Calculated properties

Calculations on intermetallic TaV<sub>2</sub>Ni<sub>6</sub>Hg<sub>3</sub> (Cmmm) with PET-OMat-S (machine-learned potential) yield a compression modulus of 144 GPa.
Calculations on In<sub>3</sub>P<sub>2</sub>As (I4/mmm) with PET-OMat-S (machine-learned potential) yield a compression modulus of 61 GPa.
With EAM (force field), we obtain for intermetallic Fe<sub>3</sub>Pt<sub>2</sub>Ni (C2/m) a compression modulus of 173 GPa.
With MACE-MPA-0+D3(BJ) (machine-learned potential), we obtain for the calcium tin cadmium oxide CaSnCd<sub>2</sub>O<sub>4</sub> (Aem2) a compression modulus of 95 GPa.
With GGA-PBEsol, we obtain for rock salt ZrN a compression modulus of 270 GPa. In the lab, it shows a bulk modulus of 216 GPa (single crystal, from measured single-crystal elastic constants).
With HSE, we obtain for intermetallic Fe<sub>2</sub>MnNi (Fm-3m) a compression modulus of 111 GPa.
Calculations on intermetallic NbV<sub>4</sub>Au<sub>5</sub> (P4/mmm) with PET-OMat-S (machine-learned potential) yield a compression modulus of 145 GPa.
Calculations on intermetallic Fe<sub>2</sub>Ni<sub>3</sub>Cu (P4/mmm) with SevenNet-0 (machine-learned potential) yield a compression modulus of 145 GPa.